Simulation summary

In3PAsSb in No. 156
functional: r2SCAN
volume: 29.7 Å3/atom

BaAs2B2O7 in No. 155
functional: HSE06
calculated band gap Eg: 5.20 eV

Hf4Nb4MgIn in Cmmm
functional: r2SCAN
lowest optical-branch frequency at the BZ center (negative for an imaginary mode): 75.55 cm-1

TaMoCN in No. 31, on the lattice of TaNbCN
functional: PBEsol
resistivity ρ at 300 K: 51.9 μΩ·cm

Y2ZnFe3 in No. 166
functional: HSE06
calculated band gap Eg: 0.00 eV

CuAlSTe in No. 24
functional: r2SCAN
volume: 22.6 Å3/atom

In3GaAlSb5 in No. 160, +3% shear strain between [0001] and [1-100]
functional: HSE06
calculated band gap Eg: 0.30 eV

CoPt3 in No. 221, +3% biaxial strain in the (001) plane
functional: LDA
N(E) within ~0.2 eV of EF: 1.545 states/eV per atom
⟨vF⟩: 2.852 10⁵ m/s
spin polarisation near the Fermi level: -45.09 %
largest atomic spin magnetic moment: 2.023 μB
measured: unstrained CoPt3 (Pm-3m): ordered moment = 1.64 μB (for Co, polarized neutron diffraction)

Cs2Rb2TlBr5 in C2
functional: r2SCAN
volume: 43.7 Å3/atom

phase III KNO3, -0.5% biaxial strain in the (10-10) plane
functional: HSE06@PBE
calculated lowest direct band-gap energy E_dir: 5.162 eV

La3TeS2 in No. 164
functional: r2SCAN
basal-plane ρe-ph at 300 K: 44.87 μΩ·cm
c-axis electron-phonon resistivity at 300 K: 44.65 μΩ·cm
electron-phonon coupling constant λ: 0.468
electron mean free path (EMFP) at 300 K: 4.701 nm

Au4In2Sn3BiSb2 in No. 121
functional: optB86b-vdW
calculated band gap Eg: 0.00 eV

SrGaB2S6 in R-3
functional: PBEsol
N(E) within ~0.4 eV of EF: 0.620 states/eV per atom
second-order elastic constant C11: 58.87 GPa
second-order elastic constant C12: 62.92 GPa
second-order elastic constant C13: 40.24 GPa
second-order elastic constant C33: 59.56 GPa
second-order elastic constant C44: 13.12 GPa

CaScPt2Al in No. 119
functional: PET-OMAD-S (machine-learned potential)
remark: without LO-TO splitting
highest phonon wavenumber at q = 0 (without LO–TO splitting): 321 cm-1

Zr4N2TeSe in P-6m2
functional: r2SCAN
formation energy from the elements: -1.49 eV/atom

TaW7 in No. 123
functional: r2SCAN
resistivity ρ at 300 K: 5.3 μΩ·cm

TiSnPtS6 in No. 146, -1.2% biaxial strain in the (0001) plane
functional: r2SCAN+D3(BJ)
volume: 20.5 Å3/atom

Co3CuAl4 in No. 123
functional: PBEsol
lowest optical-branch frequency at the BZ center (negative for an imaginary mode): 119.0 cm-1

HfIrCu in No. 63
functional: PET-OMAD-S (machine-learned potential)
Voigt–Reuss–Hill shear modulus: 68.91 GPa
VRH Young's modulus: 184.4 GPa
polycrystalline Poisson's ratio ν (Hill average): 0.338
polycrystalline P-wave velocity: 4.299 km/s
isotropic aggregate VS: 2.125 km/s
θD from elastic constants: 283.3 K

Be2TeO in Cmmm
functional: GW (G0W0@r2SCAN)
calculated band gap Eg: 1.32 eV

W2Ru3Ir3 in No. 38
functional: r2SCAN
resistivity ρ at 300 K: 11.8 μΩ·cm

Sc4Al3GaO12 in No. 2
functional: SevenNet-0 (machine-learned potential)
formation energy from the elements: -3.13 eV/atom

Sc2Te3 in C2/c
functional: HSE06
calculated band gap Eg: 0.61 eV

Lu3ScSe3O4 in No. 38, on the lattice of Lu3ScS3O4
functional: r2SCAN
nearest-neighbor distance averaged over all atoms: 2.247 Å
average first-shell bond length around the Se site: 3.014 Å

Pb5SSe3Te in No. 160
functional: SevenNet-l3i5 (machine-learned potential)
second-order elastic constant C44: 32.78 GPa
polycrystalline Poisson's ratio ν (Hill average): 0.293
polycrystalline P-wave velocity: 3.065 km/s
isotropic aggregate VS: 1.659 km/s
θD from elastic constants: 176.5 K

SrGa2O4 in Fd-3m, on the lattice of SrSc2O4
functional: r2SCAN
nearest-neighbor distance averaged over all atoms: 2.158 Å
mean Ga-site bond distance (CN = 6): 2.123 Å

InAl4P4Sb in No. 160, +1.5% uniaxial strain along [11-20]
functional: PET-OMat-S (machine-learned potential)
lowest optical-branch frequency at the BZ center (negative for an imaginary mode): 36.51 cm-1

GdHBr2 in P63/mmc
functional: HSE06+D3(BJ)
lowest optical-branch frequency at the BZ center (negative for an imaginary mode): 21.36 cm-1

WRuCoPt in Pmmm, on the lattice of WRuCoNi
functional: LDA
magnetic moment per atom: 0.00 μ_B/atom

Cs2Rb2I3Br in No. 8
functional: PBEsol
incompressibility: 11 GPa

LiCuGa2Se4 in I-42m, -0.5% uniaxial strain along [100]
functional: BEEF-vdW
volume: 23.4 Å3/atom

Sn3S2Se4 in Cm
functional: vdW-DF-C09
remark: doubtful: it includes the strain energy of another functional's geometry
formation energy from the elements: -0.45 eV/atom